{"formula": "Sn3ZnO4", "sg": "Amm2", "case": "Cd substituting for Zn (site 1 of 2), 1 in 4", "xc": "r2SCAN+D3(BJ)", "calculated widest gap in the density of states around EF [eV]": 0.432, "calculated energy separation between the highest filled and lowest empty states [eV]": 0.432}
{"formula": "BaNb2O6 (barium metaniobate)", "sg": "Pbam, #55", "case": "Ir-for-Nb substitution (Ir_Nb), 1 in 8", "measured": "undoped BaNb2O6 (C2221): band gap = 3.77 eV (powder, diffuse reflectance)", "xc": "HISS", "calculated widest gap in the density of states around EF [eV]": 2.372, "calculated energy separation between the highest filled and lowest empty states [eV]": 2.372, "total spin magnetic moment of the cell [μ_B]": 2, "largest on-site spin moment [μ_B]": 1.059}